First-principles data

At the r2SCAN level, the (110) surface of Ag2ZnSnS4 (silver zinc tin sulfide) [I-42m, no. 121] shows a surface energy γ of 0.47 J/m².
At the r2SCAN level, CuAlS2 (copper aluminum disulfide) [P-42c, no. 112] shows a theoretical density of 3.50 g/cm³ and an E_compound − E_competing phases of 6 meV per atom. Measurements on CuAlS2 (chalcopyrite, I-42d) find a density of 3.47 g/cm³.
At the r²SCAN, from the optical spectrum level, C54 titanium disilicide [Fddd, no. 70] shows a plasma frequency of the Drude term of 5.32 eV. Experiment gives TiSi2 (Fddd) a plasma energy of 4.2 eV (optical).
According to Boltzmann equation in PBEsol, AgAl3O12Si3Tl2 [Cc, no. 9] (temperature: 300) has an average lattice thermal conductivity at 300 K from the Boltzmann transport equation (PBEsol) of 0.96 W/(m K), a lowest directional κL at 300 K from the PBEsol phonon Boltzmann transport equation of 0.89 W/(m K), a κL,max/κL,min at 300 K from the PBEsol phonon BTE of 1.21, an average fractional linewidth Γ/ω at T = 300 K from the phonon BTE with PBEsol force constants of 4.05 % and a coherence fraction κC/κL at 300 K (PBEsol, BTE) of 48.90 %.
According to vdW-DF-cx, TiNb2Te6 (titanium niobium telluride) [R-3, no. 148] has a theoretical density of 7.20 g/cm³, an E_compound − E_competing phases of 37 meV per atom and a total DOS at the Fermi energy of 0.68 per eV per atom.
According to r2SCAN, HfCuSi (hafnium copper silicide) [I4/mmm, no. 139] has an atomic volume of 15.1 A^3/atom.
According to r²SCAN+rVV10, at 300 K with vibrations, zinc-blende magnesium telluride has a r2SCAN volume at 300 K including vibrational effects of 33.62 A^3/atom. As measured, MgTe (P63mc) has a volume of 33.00 Å³/atom (diffraction).
According to HSE06, α-tin monosulfide has a theoretical band gap Eg of 0.91 eV. As measured, SnS (Pnma) has a band gap of 1.09 eV (orthorhombic (GeS-type, Pnma), single crystal, 300 K, optical absorption).
According to r2SCAN, the (3-1-24) surface of Co4Ge3Sb6Te3 [R-3, no. 148] (without spin polarization) has a surface energy γ of 0.87 J/m².
At the r2SCAN level, the (110) surface of TiTa2O6 [P42/mnm] shows a surface energy γ of 0.84 J/m².
At the HSE06+D3 level, AsNaO5Ti [P21/c, no. 14] shows an atomic volume of 11.7 A^3/atom.
At the optB86b-vdW level, TlOH [R3m] shows a theoretical density of 6.70 g/cm³ and an E_compound − E_competing phases of 54 meV per atom. As measured, TlOH (phase not stated) has a density of 7.44 g/cm³ (298 K).